According to r2SCAN, CdZnSn2O6 (P-1) has a formation energy from the elements of -1.68 eV per atom.

According to r2SCAN+rVV10, the F2HO6RbTe2 (0 0 1) surface (P1) has a γ_surf of 0.33 J m-2.

According to r2SCAN+U+rVV10, the Co5Na2O10 (0 1 -1) surface (P-1) has a γ_surf of 0.64 J m-2.

At the HSE06, as a correction to r2SCAN+rVV10 level, the (011) surface of GeSi2O6 (Pbcn) (against: GaAs) (remark: about 0.8 eV less on a face of like energy) shows an ionisation potential at the HSE06 level of 8.80 eV and an EA (HSE06) of 2.81 eV.

According to r2SCAN, C3GeTa4 (P63/mmc) has a net magnetization of 0.00 μB per atom.

According to r2SCAN, the SiTaZr (0 0 1) surface (I4/mmm) has a work function of 3.05 eV.

According to HSE06, B2Cu2O5 (P-1) has a calculated minimum direct energy gap of 3.91 eV, a crystallographic density D_x of 4.00 g cm⁻³ and an E_compound − E_competing phases of 72 meV atom⁻¹.

At the r2SCAN+rVV10 level, the FeSiTe3 (0001) surface (R-3) shows a γ_surf of 0.17 J m-2.

At the r2SCAN+rVV10 level, ThSiTe (I4/mmm) shows a volume per atom of 26.6 Å^3/atom.

At the r2SCAN level, K27Li5Si32 (P1) shows an ion-clamped dielectric constant (r²SCAN) of 5.31.

According to the study of adsorption in HSE06+D4 (starting from r2SCAN's structures), the (20-21) surface of LaPd6Ga4 (P-6m2) has a ΔE_H* (HSE06+D4) of -0.69 eV, an adsorption energy E_ads of CO calculated using HSE06 with the D4 dispersion correction of -1.64 eV and a difference in adsorption energies (H minus CO) at the HSE06-D4 level of 0.95 eV.

According to HSE06, alpha-cristobalite GeO2 has a formation energy from the elements of -1.68 eV per atom. Experiment gives GeO2 (hexagonal, P3121) a formation enthalpy of -551 kJ/mol (298 K).

At the HSE06 level, ordered Sc0.2Al0.8N (P63mc) shows a calculated VBM–CBM gap of 4.58 eV. In the lab, Sc0.2Al0.8N (wurtzite, P63mc) shows a band gap of 5.4 eV (film, optical absorption).

According to r2SCAN+rVV10, the Bi2C2KNa2O13RbSi2 (0 0 1) surface (P2) (against: Si) has a semilocal ionisation potential IP = E_vac − E_V of 4.15 eV and an electron affinity E_ea calculated with a semilocal XC functional of 0.43 eV.

At the r2SCAN level, the (010) surface of CdGeN2 (Pna21) shows a γ_surf of 1.62 J m-2.

At the r2SCAN+rVV10 level, In4Se5Sr3 (P-3m1) shows a volume per atom of 29.3 Å^3/atom.